DFT results

formula  space group  system  functional  calculated band-gap energy [eV]  lab value
MgHN  Ama2  -  HSE  3.97  -
wurtzite GaP  P63mc  -  HSE  2.21  GaP (P63mc): band gap 2.19 eV (nanostructure, film, 10 K, photoluminescence excitation)
GaAl2BN4  I-4  (001)-plane biaxial strain: -1%  HSE  4.39  -
Ta2WAl  P4/mmm  -  optB88-vdW  0.00  -
10H-SiC  P3m1  (10-10)-plane biaxial strain: +0.5%  TASK  2.62  unstrained SiC (α (wurtzite), P63mc): band gap 3.3 eV (indirect)
Zn2HfO4  Cmmm  -  DFT-LDA  2.37  -
CoGe2  I4/mcm  -  HSE12  0.00  CoGe2 (phase not stated): band gap 0 eV (metallic, no gap)
Na2PdO3  C2/m  -  PBEsol+DMFT  2.05  -
tetragonal SrNbO3  -  -  DFT-LDA  0.00  -
MgPtTe  F-43m  -  r²SCAN  0.00  -
orthorhombic Ta3N5  -  (010)-plane biaxial strain: +0.75%  GGA-PBEsol  1.06  -
In3Ga2As2Bi3  R3m  -  HSE  0.00  -